Computed values

[r2SCAN] tetragonal Zr2NbPt9 [P4/mmm], Cu substitutional on Pt (Cu_Pt) (site 2 of 4), 1 in 18: lattice parameter along the a axis = 3.987 angstrom, c = 12.07 angstrom, average distance from the impurity site to the 12 nearest atoms = 2.823 angstrom, change in average atomic volume = -0.557 %
[r2SCAN] CaIrO3 [P6322], Ga substituting for Ir, 1 in 6: lattice parameter along the a axis = 5.493 angstrom, c = 5.150 angstrom, average distance from the impurity site to the 6 nearest atoms = 1.999 angstrom, change in average atomic volume = -0.335 %
[r2SCAN] Sc2MnGe2 [P4/mbm] (remark: not the ground state): lattice parameter along the a axis = 6.733 angstrom, c = 4.026 angstrom
[PBEsol] monoclinic MnAsSe [P21/c]: lattice parameter along the a axis = 5.997 angstrom, b = 5.952 angstrom, c = 6.007 angstrom, density ρ = 7.282 g/cm^3, average nearest-neighbor distance = 2.345 angstrom, cell angle beta (conventional cell) = 117.3 degrees
[HSE06] KMnF3 [Pnma] (remark: not the ground state): lattice parameter along the a axis = 5.940 angstrom, b = 8.415 angstrom, c = 5.951 angstrom; vs measured: a = 5.888 Å (10 K, neutron powder diffraction, on the paper's own axes)
[PBEsol] trigonal Co5Pt3Ni6 [P3m1], Cu substitutional on Ni (Cu_Ni) (site 6 of 6), 5.56% Cu: lattice parameter along the a axis = 2.581 angstrom, c = 28.49 angstrom, average distance from the impurity site to the 12 nearest atoms = 2.616 angstrom, change in average atomic volume = 0.217 %
[PBEsol] hcp Co [P63/mmc], Ge substituting for Co, 6.25% Ge: lattice parameter along the a axis = 2.463 angstrom, c = 3.994 angstrom, average distance from the impurity site to the 12 nearest atoms = 2.486 angstrom, change in average atomic volume = 1.242 %
[r2SCAN] rhombohedral Sc5Al3N8 [R-3m], As substitutional on N (As_N) (site 3 of 4), 3.12% As: lattice parameter along the a axis = 3.096 angstrom, c = 60.46 angstrom, average distance from the impurity site to the 6 nearest atoms = 2.400 angstrom, change in average atomic volume = 2.480 %
[PBEsol] Heusler DyPd2Sn: lattice parameter along the a axis = 6.690 angstrom, density ρ = 10.96 g/cm^3, average nearest-neighbor distance = 2.897 angstrom, closest atom–atom distance = 2.897 angstrom; vs measured: a = 6.72 Å (diffraction)
[r2SCAN] pyrite-type SiN2, Ni substitutional on N (Ni_N), 1 in 32: lattice parameter along the a axis = 4.483 angstrom, average distance from the dopant atom to the nearest neighboring atom = 1.747 angstrom, change in average atomic volume = 2.928 %
[r2SCAN] trigonal MnCo3Al2 [P-3m1], Ga substitutional on Al (Ga_Al) (site 3 of 3), 1 in 12 (remark: doubtful): lattice parameter along the a axis = 4.015 angstrom, c = 9.854 angstrom, average distance from the impurity site to the 8 nearest atoms = 2.455 angstrom, change in average atomic volume = 0.466 %
[PBEsol] VCrIrSi [F-43m]: lattice parameter along the a axis = 5.827 angstrom, density ρ = 10.85 g/cm^3, average nearest-neighbor distance = 2.523 angstrom, closest atom–atom distance = 2.523 angstrom